First-principles data

| Formula | Symmetry | Case | measured | Method | Remark | Calculated band gap Eg [eV] |
|---|---|---|---|---|---|---|
| monoclinic NaH3Se2O6 | P21/c | - | optical gap = 4.9 eV (single crystal, 298 K, approximate value, optical absorption edge) | vdW-DF3-opt2 | - | 4.05 |
| cubic SrF2 | - | - | - | revTPSS | - | 7.24 |
| orthorhombic K2O2 | Cmce | - | - | r2SCANh | - | 3.80 |
| tetragonal RbSn2Br5 | I4/mcm | r2SCAN+rVV10 optimized structure | optical gap = 3.2 eV (powder, optical spectroscopy) | QSGW with the vertex | - | 4.37 |
| rocksalt SnTe | Fm-3m | r2SCAN+rVV10 optimized structure | band gap = 0.18 eV (rock salt) | HISS | - | 0.26 |
| zinc-blende CdTe | F-43m | - | band gap = 1.45 eV (bulk) | vdW-DF2 | - | 0.08 |
| orthorhombic SrMgSnSe4 | Fdd2 | r2SCAN+rVV10 optimized structure | SrMgSnSe4 (orthorhombic): band gap = 1.8 eV | HSE06 | - | 2.84 |
| cubic double perovskite Sr2AlNbO6 | - | - | - | B3LYP | - | 4.87 |
| rhombohedral MnPSe3 | R-3 | - | optical gap = 2.5 eV | HSE06 | - | 2.59 |
| tetragonal KAg2SbS4 | I-42m | - | - | PBE0 | - | 2.38 |
| alpha-CdSO4 | - | - | - | HSE06 | - | 5.24 |
| vacancy-ordered double perovskite Rb2SnBr6 | Fm-3m | - | - | vdW-DF2 | - | 0.61 |
| orthorhombic ZnSb | Pbca | on the r2SCAN structure | band gap = 0.53 eV (orthorhombic Pbca) | LC-ωPBE | - | 4.37 |
| bixbyite In2O3 | Ia-3 | - | band gap = 2.9 eV (bixbyite, direct) | HSE06 | - | 2.67 |
| scheelite-type BaWO4 | I41/a | structure relaxed at the r²SCAN level | - | r2SCAN with spin-orbit coupling | - | 5.20 |
| tenorite (CuO) | - | - | - | r2SCAN+D3 | - | 0.39 |
| orthorhombic Cs2CuNbSe4 | Fddd | r2SCAN+rVV10 optimized structure | - | LC-ωPBE | - | 7.20 |
| hexagonal K2Si4O9 | P63/m | - | - | HSEsol | - | 6.63 |
| half-Heusler HfPdSn | F-43m | - | - | r2SCAN, corrected for spin-orbit coupling | - | 0.48 |
| forsterite (Mg2SiO4) | Pnma | on the r2SCAN structure | band gap = 8.8 eV (forsterite, 298 K, approximate value) | r2SCANh | - | 6.55 |
| wurtz-stannite Li2CdGeS4 | - | - | band gap = 3.15 eV | PBEsol | - | 2.28 |
| CuP2 | P21/c | on the r2SCAN structure | band gap = 1.51 eV (optical absorption edge at room temperature) | an optimally tuned hybrid with spin-orbit coupling | - | 1.38 |
| FeOCl | Pmmn | on the r2SCAN+U+rVV10 structure | band gap = 1.9 eV | HISS | - | 3.76 |
| Ba2TiGe2O8 | Cmm2 | - | - | r2SCANh | - | 5.41 |
| monoclinic Pr2Te4O11 | C2/c | - | - | PBEsol | 4f levels left out | 3.21 |
| alpha-Li2IrO3 | C2/m | - | band gap = 0.34 eV (optical conductivity onset) | PBE+D3 | - | 0.00 |
| orthorhombic Cs2Hg3S4 | Ibam | r2SCAN+rVV10 optimized structure | band gap = 2.81 eV (direct) | PBE0 | - | 3.58 |
| orthorhombic Sm4GaSbS9 | Aea2 | structure relaxed at the r²SCAN level | optical gap = 2.23 eV (orthorhombic) | DD-RSH-CAM | 4f levels left out | 3.32 |
| Bi2Ga4O9 | Pbam | - | band gap = 2.75 eV (powder) | HSEsol | - | 4.21 |
| monoclinic CsCdInTe3 | C2/c | r2SCAN+rVV10 optimized structure | band gap = 1.78 eV (monoclinic) | HSE06 | - | 2.11 |
| beta-K3AlF6 | - | - | - | r2SCAN+D3 | - | 7.71 |
| rocksalt AgCl | - | structure relaxed at the r²SCAN level | band gap = 3.2 eV (indirect) | HSE06 with spin-orbit coupling | - | 2.38 |